Calculated properties

Crystal & Space group & observed & Method & Volume [Å³/atom] \\
\hline
ErBiW2O9 & Pnma & volume 13.79 Å³/atom (293 K, diffraction) & r²SCAN+rVV10 & 13.4 \\
yttrium nickel borocarbide (YNi$_{2}$B$_{2}$C) & I4/mmm & - & MS2 & 10.7 \\
FeB-type HfSi & Pnma & volume 16.97 Å³/atom (diffraction) & rev-vdW-DF2 & 17.0 \\
USi2 & I41/amd & volume 18.14 Å³/atom (diffraction) & r²SCANh & 19.0 \\
C15 LaRu2 & Fd-3m & volume 19.05 Å³/atom (diffraction) & SCAN & 18.7 \\
hexagonal perovskite Ba$_{5}$Ta$_{4}$O$_{15}$ & - & volume 14.29 Å³/atom (298 K, diffraction) & vdW-DF3-opt2 & 14.3 \\
sphene (calcium titanium silicate) & C2/c & volume 11.49 Å³/atom (diffraction) & RPBE & 12.2 \\
rock-salt barium telluride & Fm$\bar{3}$m & volume 42.62 Å³/atom (diffraction) & r²SCAN+D4 & 43.5 \\
LaPd2As2 & I4/mmm & - & r2SCAN & 19.6 \\
cubic vanadium nitride & - & volume 8.79 Å³/atom (diffraction) & r²SCAN0 & 9.2 \\
dinickel phosphide (Ni$_{2}$P) & P$\bar{6}$2m & volume 11.17 Å³/atom (diffraction) & HSEsol & 10.4 \\
Ti$_{2}$Ag & I4/mmm & - & r2SCAN & 17.1 \\
monticellite (calcium magnesium orthosilicate) & Pnma & volume 12.20 Å³/atom (diffraction) & r²SCANh & 12.1 \\
TbFeO3 & Pnma & volume 11.39 Å³/atom (diffraction) & r2SCAN & 11.3 \\
L21 Fe$_{2}$MnSi & - & volume 10.92 Å³/atom (diffraction) & OFR2 & 10.6 \\
bismuth selenoiodide (BiSeI) & Pnma & volume 32.34 Å³/atom (293 K, diffraction) & r²SCAN0 & 34.7 \\